First-principles data

formula; space group; method; compression modulus [GPa]; measured
(N3S4)(NO3); #14; r2SCAN+rVV10; 16; -
Co3Ga2; #123; r²SCAN; 182; -
Al2SiTe; #115; r2SCAN+rVV10; 60; -
ErMn2O5; #55; r²SCAN; 186; -
Ti2CAs; #194; r²SCAN; 182; -
Ca3Co2O7; #36; r²SCAN; 158; -
HfNb2C2; #166; r2SCAN+rVV10; 240; -
BiSc4Te3; #139; r²SCAN; 66; -
InGaAsP; #160; r²SCAN; 73; -
Gd2Mo2O7; #88; r2SCAN+U; 194; Gd2Mo2O7 (Fd-3m): bulk modulus = 151.8 GPa (powder, 295 K, synchrotron XRD in a diamond anvil cell)
SrTi7Ta8C16; #2; r²SCAN; 272; -
Hf3Ni7Si4; #12; r²SCAN; 195; -
MgAgAs-type YAuPb; -; LDA; 90; -
α2-Ti3Ga; -; r²SCAN; 125; -
Sc4TaN5; C2/m; r²SCAN; 240; -
LaPt6B2; #191; r²SCAN; 183; -